Task: estimate the GGA-PBEsol result for Al2GaScN4 (P2/m, #10).
Answer: m_e* 0.30 m₀

Q: What does HSE12s give for GaAg5Ca (I-4m2, #119)?
A: The computed band-gap energy is 0.00 eV.

Task: estimate the r2SCAN+SOC result for AlInHf4 (P-6m2, #187).
Answer: formation energy from the elements -0.23 eV/atom

Q: What does MACE-MPA-0 (machine-learned potential) give for NiAgTe (P4/nmm)?
A: The elastic constant C44 is 3.03 GPa, the ν_VRH is 0.424, the polycrystalline longitudinal sound velocity is 3.009 km s⁻¹, the v_t (polycrystal) is 1.095 km s⁻¹ and the θ_D from the mean sound velocity is 138.1 K.

Q: What does PBEsol+SOC give for K2H2Te (C2/c, #15)?
A: The computed band-gap energy is 3.11 eV.

Task: estimate the r²SCAN result for Ca3BaSe4 (P4/mmm, #123) (at 4 GPa).
Answer: change in cell volume -7.056 %

Task: estimate the r²SCAN result for Rb2AsOF5 (I4mm, #107).
Answer: total (electronic + ionic) dielectric constant 4.9

Task: estimate the mBEEF result for TiAgCuFr2Te4 (C222, #21).
Answer: m_e* 1.13 m₀

Q: What does r²SCAN give for SnCuSc (P63mc, #186)?
A: The crystallographic density D_x is 6.593 g/cc, the nearest-neighbor distance averaged over all atoms is 2.675 Å, the unit-cell parameter a is 4.379 Å, the length of lattice vector c is 6.893 Å and the mean Sc-site bond distance (CN = 14) is 3.132 Å.
Experimentally, it has a = 4.388, c = 6.83 Å (powder and single-crystal XRD).

Task: estimate the DD-RSH-CAM result for Bi4SOSe2Cl4 (Cm).
Answer: computed band-gap energy 2.30 eV

Q: What does HSE give for Na2WO4 (I-42m)?
A: The minimum optical phonon frequency ω_min at the Γ point (imaginary modes negative) is 121.9 cm^-1.

Task: estimate the RPA@r2SCAN result for ScNaGeO4 (I-4, #82).
Answer: formation energy from the elements -2.50 eV/atom

Task: estimate the GAM result for Pb3BeS4 (C2/m, #12).
Answer: m_e* 0.33 m₀

Task: estimate the SOGGA result for Ca4TeO3 (Pm-3m).
Answer: hole conductivity effective mass (directional harmonic mean) 0.439 m₀, isotropic shear modulus μ (Hill approximation) 47.36 GPa, isotropic Young's modulus in the Voigt–Reuss–Hill (VRH) scheme 115.3 GPa, Γ-point frequency of the computational cell's topmost phonon branch 419.6 cm^-1, ν_VRH 0.217 and polycrystalline longitudinal sound velocity 6.002 km s⁻¹

Task: estimate the DFT-LDA result for Al4PAs2Sb (I-4, #82).
Answer: hole conductivity effective mass (directional harmonic mean) 0.250 m₀

Q: What does MACE-MPA-0 (machine-learned potential) give for CoTi5 (Cmmm, #65)?
A: The formation energy from the elements is -0.13 eV/atom.

Q: What does r²SCAN give for NbW4Mo (C2/m) (+3% uniaxial strain along [010])?
A: The minimum optical phonon frequency ω_min at the Γ point (imaginary modes negative) is 154.8 cm^-1.

Task: estimate the HSE06+D3(BJ) result for GaS (C2/m, #12).
Answer: minimum optical phonon frequency ω_min at the Γ point (imaginary modes negative) 67.95 cm^-1

Q: What does r²SCAN give for TiSrF6 (Fm-3m, #225)?
A: The formation energy from the elements is -3.93 eV/atom.

Q: What does HSE give for Ni10SiGe (P-1, #2)?
A: The computed band-gap energy is 0.00 eV.

Q: What does DFT-LDA give for GaAlNb2Zr2 (Cmcm, #63)?
A: The DOS near E_F (about ±0.4 eV) is 0.822 states/eV per atom.

Q: What does rev-vdW-DF2 give for SrGeNb2O8 (C2/m, #12) (-1% biaxial strain in the (001) plane)?
A: The mean atomic volume is 14.9 A^3/atom.

Q: What does GGA-PBEsol give for W2NiCoP4 (P-3m1, #164)?
A: The K_0 is 230 GPa.

Task: estimate the PET-OMat-S (machine-learned potential) result for ZnSc2O4 (R3m, #160).
Answer: mean atomic volume 12.6 A^3/atom